Computed values

Q: What does GGA-PBEsol give for zirconium nitride fluoride (ZrNF) (P4/nmm, tetragonal)?
A: The energy difference ΔE with respect to the F-43m ordered configuration is -142.4 meV per atom.

Task: estimate the LDA+U result for barium strontium manganese oxide (BaSrMn2O6) (P-6m2, hexagonal) (+2.4% uniaxial strain along [1-100], other dimensions held) (remark: not the ground state).
Answer: largest local spin magnetic moment μ_spin 3.007 Bohr magnetons

Task: estimate the LAK result for Ni8GeSi7 (Pm) (remark: doubtful: it includes the strain energy of another functional's geometry).
Answer: ΔEf -0.29 eV atom⁻¹

Q: What does BLYP give for calcium iron zirconium oxide (CaFe2ZrO6) (R32, rhombohedral)?
A: The density of states within about 0.2 eV of the Fermi energy is 0.487 states/eV per atom, the spin polarization around the Fermi energy is -70.73 % and the largest local spin magnetic moment μ_spin is 2.512 Bohr magnetons.

Task: estimate the GGA-PBE result for NiCo2Se4 (Fd-3m) (-3% biaxial strain in the (001) plane).
Answer: density of states within about 0.4 eV of the Fermi energy 0.511 states/eV per atom

Q: What does RPBE give for iron monosilicide (FeSi) (Fm-3m, cubic) (remark: not the ground state)?
A: The density of states within about 0.2 eV of the Fermi energy is 1.499 states/eV per atom, the average Fermi velocity is 2.727 10⁵ m/s, the spin polarization around the Fermi energy is -58.33 %, the largest local spin magnetic moment μ_spin is 1.600 Bohr magnetons and the energy relative to the P213 phase is 737.2 meV per atom.

Task: estimate the r²SCAN result for CoNi2Cu intermetallic (P2/m, monoclinic).
Answer: net magnetic moment μ 0.78 μ_B/atom

Q: What does GGA-PBEsol give for TiSi2C3 (P3m1, trigonal) (remark: doubtful)?
A: The hole conductivity effective mass (directional harmonic mean) is 0.920 mₑ.

Q: What does LDA give for platinum silicide (PtSi) (P63/mmc, hexagonal) (at 12 GPa)?
A: The calculated band gap is 0.00 eV.
Measurements on PtSi (phase not stated) at ambient pressure find a band gap of 0 eV (metallic, no gap).

Task: estimate the GGA-PBE result for scandium gallium aluminum oxide (ScGa2AlO6) (R3, rhombohedral).
Answer: modulus of rigidity (Hill average) 87.39 GPa, Hill-averaged Young's modulus 227.4 GPa, second-order elastic constant C11 345.1 GPa, second-order elastic constant C12 157.8 GPa and second-order elastic constant C13 106.8 GPa

Q: What does GGA-PBEsol give for Au5CuSn2 (Pmm2)?
A: The density of states within about 0.2 eV of the Fermi energy is 0.297 states/eV per atom.

Q: What does PBE+D3(BJ) give for WS2 (P63/mmc) (+1.2% biaxial strain in the (0001) plane)?
A: The V/N is 17.8 Å^3/atom.
When unstrained WS2 (P63/mmc) is measured, the volume is 17.68 Å³/atom (diffraction).

Task: estimate the LDA result for strontium calcium tin oxide (SrCaSn2O6) (Pmma, orthorhombic) (Pmma order with 33% unlike pairs).
Answer: energy difference ΔE with respect to the Imm2 ordered configuration 3.746 meV per atom

Q: What does GGA-PBEsol give for ordered In0.5Ga0.5Sb (Cm, monoclinic) (-2.4% biaxial strain in the (100) plane)?
A: The calculated band gap is 0.00 eV.
In experiments on unstrained In0.5Ga0.5Sb (alloy, F-43m), the band gap is 0.43 eV.

Task: estimate the GGA-PBEsol result for titania (TiO2) (Pnma, orthorhombic).
Answer: static k value 13.3
When TiO2 (phase not stated) is measured, the static permittivity is 90 (ceramic, typical value, at 60 Hz).

Q: What does PBE0 give for sodium mercury arsenide (Na4HgAs2) (R-3m, rhombohedral)?
A: The calculated direct gap Eg,dir is 2.012 eV.

Task: estimate the PBE+D3(BJ) result for Cs3Cl2Br (Immm, orthorhombic) (remark: doubtful: it includes the strain energy of another functional's geometry).
Answer: ΔEf -2.08 eV atom⁻¹

Q: What does PET-MAD-S 1.6 (machine-learned potential) give for ordered Ge0.125Si0.875 (Cm, monoclinic) (at 1 GPa)?
A: The V/N is 20.2 Å^3/atom.

Task: estimate the GGA-PBEsol result for a nanosheet of gallium(II) sulfide (GaS).
Answer: average in-plane Young's modulus Y2D 81.65 N/m

Q: What does SevenNet-l3i5 (machine-learned potential) give for LaScIn6 (P4/mmm) (+1.2% biaxial strain in the (001) plane)?
A: The V/N is 25.5 Å^3/atom.

Task: estimate the GGA-PBEsol result for Al4SbPAs2 (Pm) (-0.75% uniaxial strain along [001]).
Answer: cell length a 7.035 Å, b lattice parameter 4.074 Å, cell length c 6.992 Å, D_calc 3.599 g/cm3, avg. NN distance rNN 2.444 Å and shortest As–neighbor distance in the first coordination shell 2.450 Å

Q: What does r²SCAN give for ZrCu intermetallic (Pm-3m, cubic) (+0.75% biaxial strain in the (001) plane)?
A: The D_calc is 7.439 g/cm3, the avg. NN distance rNN is 2.821 Å, the shortest Zr–neighbor distance in the first coordination shell is 2.821 Å, the distance from zirconium to the furthest atom in its first coordination sphere is 2.821 Å and the (001) out-of-plane strain is -1.291 %.
In experiments on unstrained ZrCu (amorphous), the density is 7.3 g/cm³.

Q: What does HSE06@PBE give for Mo4S5Se3 (P3m1)?
A: The calculated direct gap Eg,dir is 1.288 eV.

Task: estimate the GGA-PBEsol result for indium gallium aluminum oxide (InGaAl2O6) (Cm, monoclinic) (+1.5% biaxial strain in the (010) plane).
Answer: cell length a 12.51 Å, b lattice parameter 3.043 Å, cell length c 5.982 Å, D_calc 5.015 g/cm3, avg. NN distance rNN 1.861 Å and shortest Al–neighbor distance in the first coordination shell 1.776 Å